Calculated properties

orthorhombic TiSiO4 [Cmmm, #65], +3% uniaxial strain along [001] by SevenNet-l3i5 (machine-learned potential) => mean atomic volume 9.4 Å³/atom
L12 Pt3Zn by AM05 (remark: doubtful: it includes the strain energy of another functional's geometry) => formation enthalpy -0.35 eV/atom
orthorhombic Au3Cu4 intermetallic [Imm2, #44] by PBEsol => longest Cu bond length in the first coordination shell 2.916 Å
monoclinic Zn3Mg3S4Se2 [Cm, #8] by PBE0@PBE => calculated bandgap energy 3.18 eV
tetragonal LiAgSe (lithium silver selenide) [P4/nmm, #129], -1% biaxial strain in the (001) plane by PBE+D3(BJ) => strain-induced change in total energy 1.026 meV atom⁻¹, mean in-plane stress σ_∥ (positive = tensile) -0.945 GPa
AgCuAsS3 [Cc] by MACE-MPA-0 (machine-learned potential) => softest optical mode frequency at q = 0 (negative if unstable) 42.49 1/cm
tetragonal ZrTi2N3 (zirconium titanium nitride) [I4/mmm, #139] by PBEsol => D(E) averaged from about 0.2 eV below to about 0.2 eV above E_F 0.373 states/eV per atom
LaTe [P63mc] by PBEsol (remark: doubtful: it relaxed to a cell whose proportions differ from the given one's by over 8%) => mean atomic volume 40.9 Å³/atom [measured: LaTe (Fm-3m): volume 33.32 Å³/atom (diffraction)]